| compound | symmetry | system | theory | remark | average volume per atom [Å^3/atom] | lab value |
|---|---|---|---|---|---|---|
| MnBi₂Te₄ (manganese bismuth telluride) | R3̄m | +3% uniaxial strain along [11-20] | PET-OMat-S+D3(BJ) (machine-learned potential) | not the ground state | 30.9 | unstrained MnBi2Te4 (R-3m): volume 31.69 Å³/atom (diffraction) |
| delafossite LuAgO₂ | - | at 1.5 GPa | vdW-DF | - | 16.6 | - |
| ordered ZnZr₀.₅Ti₀.₅O₃ | R3̄ | R-3 order with 0% unlike pairs | rigid-ion Morse (force field) | - | 11.0 | - |
| W₂MoVS₈ (tungsten molybdenum vanadium sulfide) | Pmm2 | - | PBE+D3(BJ) | - | 17.1 | - |